First-principles data

Formula & Space group & System & Theory & Remark & Result & experiment \\
\hline
ScSbSe & No. 129 & +3% uniaxial deformation along [001] & r²SCAN+SOC & - & mean atomic volume 24.9 Å³ per atom & - \\
3R-molybdenum diselenide & - & +1.5% uniaxial deformation along [11$\bar{2}$0] & r²SCAN+D3(BJ) & without LO-TO splitting & top zone-centre optical mode 352 1/cm & MoSe2 (monolayer, P63/mmc): highest zone-centre phonon 355.1 cm⁻¹ (monolayer, 4 K, near-resonant Raman) \\
LiAlSe2 & I4/mcm & - & HSE06 hybrid DFT & - & calculated minimum vertical band gap 3.733 eV & LiAlSe2 (Pna21): band gap 3.6 eV (powder, optical band gap) \\
K$_{2}$InH$_{5}$ & No. 123 & - & AFQMC & - & cohesive energy 2.086 eV atom⁻¹ & - \\
TlGaO$_{2}$Cl$_{2}$ & No. 15 & - & SCAN+rVV10 & - & mean atomic volume 18.5 Å³ per atom & - \\
Zr$_{4}$TiAg & No. 123 & - & r2SCAN meta-GGA & - & mean atomic volume 21.2 Å³ per atom & - \\
Cd2Zn3Se2Te3 & R3m & - & PET-MAD-S 1.6 (machine-learned potential) & - & C44 17.34 GPa; Voigt-Reuss-Hill Poisson ratio ν$_{VRH}$ 0.309; v$_{L}$ (polycrystal) 3.613 km/s; S-wave velocity of the polycrystalline material 1.900 km/s; Debye temperature (elastic) 206.7 K & - \\
ScTiMn$_{4}$ & No. 216 & - & r2SCAN meta-GGA & doubtful & mean atomic volume 16.6 Å³ per atom & - \\